Formula & Space group & lab value & Method & Result \\
\hline
Cs$_{2}$HgSe$_{8}$Sn$_{3}$ & P2$_{1}$2$_{1}$2$_{1}$, No. 19 & volume = 33.20 Å³/atom (293 K, diffraction) & rev-vdW-DF2 & average volume per atom 33.5 A^3/atom \\
alpha-iron & - & a = 2.86 Å (bcc, 298 K) & r2SCAN+D4 & cell length a 2.860 angstrom \\